Formula, Space group, System, Functional, Remark, Result, experiment
Pb3 Sr1, Pm-3m, -, r²SCAN, -, N(E) within ~0.2 eV of E_F 0.341 states/eV per atom, -
galena (PbS), Fm-3m, -0.5% biaxial strain in the (001) plane, GW (G0W0 from PBE), -, calculated minimum direct band gap 0.793 eV, "unstrained PbS (rocksalt, Fm-3m): smallest direct gap 0.41 eV (300 K, direct)"
Al1 Ga1 Mg1 Se4, R3m, -, r²SCAN, -, enthalpy of formation -0.91 eV per atom, -
Nb1 O10 P2 Ta1, Pm, -, r²SCAN, -, hole effective mass (harmonic mean over directions) 2.605 m_e, -
Mn3Pd20P6, Fm-3m, -, PBE, -, average volume per atom 15.2 A^3/atom, -
C54-titanium disilicide, -, "ε_[100] = +0.75%, uniaxial", PBE, -, a 4.845 Å; b-axis length 8.259 Å; cell parameter along the c axis 8.568 Å; mass per unit volume 4.031 g/cm3; avg. NN distance r_NN 2.548 Å; min. Ti–1NN distance 2.563 Å, "TiSi2 (Fddd): a = 4.8, b = 8.268, c = 8.552 Å (diffraction, on the paper's own axes); unstrained TiSi2 (Fddd): density 4.043 g/cm³"
InN (indium mononitride), F-43m, +1% (111) biaxial strain, r²SCAN, -, average volume per atom 15.9 A^3/atom, unstrained InN (P63mc): volume 15.39 Å³/atom (diffraction)
C1 N2 Nb1 W2, P3m1, -, r²SCAN, -, N(E) within ~0.2 eV of E_F 0.314 states/eV per atom, -
B2 Co3 Y1, P6/mmm, +1% (0001) biaxial strain, PET-OMat-S (machine-learned potential), -, average volume per atom 11.0 A^3/atom, unstrained B2 Co3 Y1 (P6/mmm): volume 11.01 Å³/atom (diffraction)
InGa6AlN8, Cm, +1.5% uniaxial strain along [100], HSE06@PBE, -, calculated minimum direct band gap 2.627 eV, -
Au1 O2 Y1, P63/mmc, -1.5% (0001) biaxial strain, HSE06@PBE, -, calculated minimum direct band gap 3.504 eV, -
Cd5 S1 Se4, R3m, "under biaxial strain of +3% in the (001) plane, other dimensions fixed", PBE, -, electron band mass 0.06 m_e, -
S2 Se4 Ti2 V1, P3m1, -, LAK, doubtful: it includes the strain energy of another functional's geometry, enthalpy of formation -1.12 eV per atom, -
LiAgCl2, Pmn21, -, r²SCAN, without LO-TO splitting, highest-frequency Γ mode without LO–TO splitting 355 cm⁻¹, -
tetragonal Ruddlesden-Popper Sr3Hf2O7, I4/mmm, -, PBE, -, a 4.130 Å; cell parameter along the c axis 21.03 Å; mass per unit volume 6.775 g/cm3; avg. NN distance r_NN 2.200 Å, -
corundum divanadium trioxide, R-3c, -, PBEsol, not the ground state, mass per unit volume 5.271 g/cm3; avg. NN distance r_NN 1.945 Å; a 4.813 Å; cell parameter along the c axis 14.12 Å; avg. NN distance at the V site (6 neighbors) 1.984 Å, "density 4.87 g/cm³ (corundum, given as specific gravity), a = 4.942, c = 14.016 Å (diffraction)"